DFT (r2SCAN) run on Hf2N2Se in P63/mmc, +1.6% biaxial strain in the (0001) plane finished: lattice constant a = 3.664 Å, lattice constant c = 13.01 Å, density = 10.19 g/cm³, mean distance to the nearest neighbour = 2.284 Å, shortest distance from Hf to its first shell of neighbours = 2.129 Å, longest distance from Hf to its first shell of neighbours = 2.154 Å
r²SCAN+D3(BJ) run on V4Se7S in P3m1, no spin finished: lattice constant a = 6.611 Å, lattice constant c = 6.147 Å, density = 5.628 g/cm³, mean distance to the nearest neighbour = 2.417 Å
DFT (r2SCAN) run on Sn2Sr3Zn2 in No. 71, (001) plane strained biaxially by +1.5% finished: lattice constant a = 4.670 Å, lattice constant b = 4.960 Å, lattice constant c = 19.13 Å, density = 4.729 g/cm³, mean distance to the nearest neighbour = 2.947 Å, shortest distance from Zn to its first shell of neighbours = 2.473 Å
DFT (r2SCAN) run on Al6CuIr2Ni in No. 38 finished: lattice constant a = 4.407 Å, lattice constant b = 4.408 Å, lattice constant c = 13.92 Å, density = 8.211 g/cm³, mean distance to the nearest neighbour = 2.546 Å, shortest distance from Ni to its first shell of neighbours = 2.502 Å
hybrid DFT (HSE06) run on Ba3OS2 in No. 164, ordered P-3m1 structure with 33% unlike-atom pairs finished: lattice constant a = 4.302 Å, lattice constant c = 10.66 Å, density = 4.781 g/cm³, mean distance to the nearest neighbour = 3.017 Å
DFT-PBEsol run on CrPd8 in No. 139, treated as non-magnetic finished: lattice constant a = 8.173 Å, lattice constant c = 3.819 Å, density = 11.76 g/cm³, mean distance to the nearest neighbour = 2.661 Å
DFT (r2SCAN) run on NbO8Sc2Ta in No. 30, at 4 GPa finished: lattice constant a = 5.001 Å, lattice constant b = 4.502 Å, lattice constant c = 12.12 Å, density = 5.982 g/cm³, mean distance to the nearest neighbour = 1.959 Å, shortest distance from O to its first shell of neighbours = 1.887 Å
DFT-PBEsol run on In3PSb2 in No. 8 (remark: doubtful: the cells may differ in a second way, such as a distortion that only some of them made, so their differences needn't come from the stated change) finished: lattice constant a = 6.350 Å, β of the conventional cell = 95.89 °
hybrid DFT (HSE06) run on AgCaSb in No. 62, (001) plane strained biaxially by +1% finished: lattice constant a = 7.804 Å, lattice constant b = 4.648 Å, lattice constant c = 8.427 Å, density = 5.861 g/cm³, mean distance to the nearest neighbour = 2.976 Å, shortest distance from Sb to its first shell of neighbours = 2.864 Å; vs observed: AgCaSb (Pnma): a = 7.71, b = 4.598, c = 8.38 Å (powder XRD, on the paper's own axes)
DFT (r2SCAN) run on AsIn5Sb4 in No. 82 finished: lattice constant a = 10.22 Å, lattice constant c = 6.473 Å, density = 5.578 g/cm³, mean distance to the nearest neighbour = 2.749 Å
HSE06+D3 run on C6H12S2 in No. 2, at 1.5 GPa finished: lattice constant a = 4.349 Å, lattice constant b = 8.963 Å, lattice constant c = 10.05 Å, density = 1.367 g/cm³, mean distance to the nearest neighbour = 1.169 Å, shortest distance from S to its first shell of neighbours = 1.634 Å
DFT (r2SCAN) run on Au3PdSn6 in No. 156, (0001) plane strained biaxially by -0.8% finished: lattice constant a = 4.514 Å, lattice constant c = 13.30 Å, density = 9.970 g/cm³, mean distance to the nearest neighbour = 2.799 Å, shortest distance from Pd to its first shell of neighbours = 2.730 Å, longest distance from Pd to its first shell of neighbours = 2.903 Å
DFT-PBEsol run on Co2Fe5NiPt2 in No. 99 finished: lattice constant a = 2.683 Å, lattice constant c = 16.58 Å, density = 11.77 g/cm³, mean distance to the nearest neighbour = 2.495 Å, shortest distance from Ni to its first shell of neighbours = 2.455 Å, longest distance from Ni to its first shell of neighbours = 2.683 Å
DFT (r2SCAN) run on Ti7W5 in No. 65 finished: lattice constant a = 6.436 Å, lattice constant b = 19.14 Å, lattice constant c = 3.201 Å, density = 10.57 g/cm³, mean distance to the nearest neighbour = 2.720 Å, shortest distance from Ti to its first shell of neighbours = 2.680 Å
DFT (r2SCAN) run on Ag2O3Si in No. 19, [010] axis strained uniaxially by +1.6% finished: lattice constant a = 4.534 Å, lattice constant b = 7.093 Å, lattice constant c = 10.04 Å, density = 5.999 g/cm³, mean distance to the nearest neighbour = 1.821 Å, shortest distance from Ag to its first shell of neighbours = 2.144 Å; vs observed: Ag2O3Si (P212121): a = 4.527, b = 7.108, c = 9.959 Å (diffraction, on the paper's own axes); unstrained Ag2O3Si (orthorhombic, P212121): density 6070 kg/m³
hybrid DFT (HSE06) run on Al6As3GaP4 in No. 160, (0001) plane strained biaxially by -1.6% finished: lattice constant a = 3.867 Å, lattice constant c = 67.92 Å, density = 3.287 g/cm³, mean distance to the nearest neighbour = 2.378 Å, shortest distance from As to its first shell of neighbours = 2.402 Å, longest distance from As to its first shell of neighbours = 2.452 Å
DFT (r2SCAN) run on In3Ga3PAs5 in R3, -1% uniaxial strain along [0001] finished: lattice constant a = 7.157 Å, lattice constant c = 20.27 Å, density = 5.314 g/cm³, mean distance to the nearest neighbour = 2.488 Å, shortest distance from P to its first shell of neighbours = 2.438 Å, longest distance from P to its first shell of neighbours = 2.565 Å
DFT-PBE run on Co5Fe5SmV2 in No. 44 finished: lattice constant a = 4.651 Å, lattice constant b = 8.433 Å, lattice constant c = 8.441 Å
DFT (r2SCAN) run on AlCo2Si2 in No. 164, (0001) plane strained biaxially by -1% finished: lattice constant a = 3.852 Å, lattice constant c = 4.608 Å, density = 5.636 g/cm³, mean distance to the nearest neighbour = 2.270 Å, shortest distance from Al to its first shell of neighbours = 2.348 Å, longest distance from Al to its first shell of neighbours = 2.348 Å
DFT (r2SCAN) run on Ni4Pd5 in No. 71, [100] axis strained uniaxially by +1% finished: lattice constant a = 2.745 Å, lattice constant b = 8.086 Å, lattice constant c = 10.81 Å, density = 10.62 g/cm³, mean distance to the nearest neighbour = 2.570 Å, shortest distance from Pd to its first shell of neighbours = 2.549 Å
DFT (r2SCAN) run on TiPdGe in P-62m, +1% uniaxial strain along [1-100] finished: lattice constant a = 6.641 Å, lattice constant c = 3.695 Å, density = 8.056 g/cm³, mean distance to the nearest neighbour = 2.562 Å, shortest distance from Ge to its first shell of neighbours = 2.479 Å, longest distance from Ge to its first shell of neighbours = 2.730 Å; vs observed: unstrained TiPdGe (P-62m): a = 6.603, c = 3.7 Å (X-ray diffraction)
DFT (r2SCAN) run on Pb5Se7SnZn in No. 160 finished: lattice constant a = 4.253 Å, lattice constant c = 74.60 Å, density = 7.556 g/cm³, mean distance to the nearest neighbour = 2.916 Å, shortest distance from Zn to its first shell of neighbours = 2.665 Å, longest distance from Zn to its first shell of neighbours = 2.996 Å
DFT (r2SCAN) run on AsGa6NP4 in No. 156, at 2.5 GPa finished: lattice constant a = 3.742 Å, lattice constant c = 18.45 Å, density = 4.684 g/cm³, mean distance to the nearest neighbour = 2.248 Å, shortest distance from Ga to its first shell of neighbours = 1.952 Å, longest distance from Ga to its first shell of neighbours = 2.425 Å
HSE06+D3 run on CB4Cl6O in R3m, at 4 GPa finished: lattice constant a = 10.32 Å, lattice constant c = 6.972 Å, density = 2.197 g/cm³, mean distance to the nearest neighbour = 1.600 Å, shortest distance from Cl to its first shell of neighbours = 1.731 Å, longest distance from Cl to its first shell of neighbours = 1.736 Å; vs observed: CB4Cl6O (R3m) at ambient pressure: a = 11.15, c = 7.586 Å (292 K, diffraction)